At the r2SCAN+D3(BJ) level, BaAcGaO4 (I4mm) (remark: without LO-TO splitting) shows a highest-frequency Γ mode without LO–TO splitting of 564 cm^-1.

At the optPBE-vdW level, BaMg2AgZn (I4mm) (remark: without LO-TO splitting) shows a highest-frequency Γ mode without LO–TO splitting of 211 cm^-1.

According to PBEsol, VFePt₂ (P4/mmm) (remark: doubtful; without LO-TO splitting) has a highest-frequency Γ mode without LO–TO splitting of 235 cm^-1.

At the PBEsol level, Mg3PdZn2 (P4/mmm) (remark: without LO-TO splitting) shows a highest-frequency Γ mode without LO–TO splitting of 292 cm^-1.

At the r2SCAN level, MgAl₂Te₄ (I4̄) (remark: without LO-TO splitting) shows a highest-frequency Γ mode without LO–TO splitting of 329 cm^-1.

According to r2SCAN, HfGe2 (Cmcm) (+1.5% biaxial strain in the (001) plane) (remark: without LO-TO splitting) has a highest-frequency Γ mode without LO–TO splitting of 235 cm^-1.

According to LDA, chalcopyrite ZnGeSb₂ (biaxial ε_∥ = +3%, (001) plane) (remark: without LO-TO splitting) has a highest-frequency Γ mode without LO–TO splitting of 222 cm^-1.

According to r2SCAN, NbZr₂C (Cmcm) (biaxial ε_∥ = +3%, (010) plane) (remark: without LO-TO splitting) has a highest-frequency Γ mode without LO–TO splitting of 457 cm^-1.

According to r2SCAN, Ti₄ZrN₄ (I4/m) (keeping the Hf₄ZrN₄ lattice) (remark: without LO-TO splitting) has a highest-frequency Γ mode without LO–TO splitting of 460 cm^-1.

At the PET-OMat-S+D3(BJ) (machine-learned potential) level, PSeCl (P3m1) (on the lattice of AsSeCl) (remark: without LO-TO splitting) shows a highest-frequency Γ mode without LO–TO splitting of 355 cm^-1.

At the MEAM (force field) level, B2 CoFe (Pm-3m) (+2.4% biaxial strain in the (110) plane) (remark: without LO-TO splitting) shows a highest-frequency Γ mode without LO–TO splitting of 293 cm^-1.

Measurements on Cu2O (Pn-3m) find a highest zone-centre phonon of 605 cm⁻¹ (cuprite, single crystal, infrared reflectance with Kramers-Kronig transformation). According to LDA, cuprite (copper(I) oxide) (remark: without LO-TO splitting) has a highest-frequency Γ mode without LO–TO splitting of 690 cm^-1.

At the r2SCAN level, Hg₆S₂SeTe₃ (P3m1) (remark: without LO-TO splitting) shows a highest-frequency Γ mode without LO–TO splitting of 250 cm^-1.

According to HSE06, Hf₂V₃Ni (R3̄m) (remark: without LO-TO splitting) has a highest-frequency Γ mode without LO–TO splitting of 297 cm^-1.

At the PET-MAD-S 1.6 (machine-learned potential) level, B3AlP2As2 (R3m) (remark: without LO-TO splitting) shows a highest-frequency Γ mode without LO–TO splitting of 738 cm^-1.

According to PBEsol, BeHgCdO3 (Imm2) (remark: without LO-TO splitting) has a highest-frequency Γ mode without LO–TO splitting of 677 cm^-1.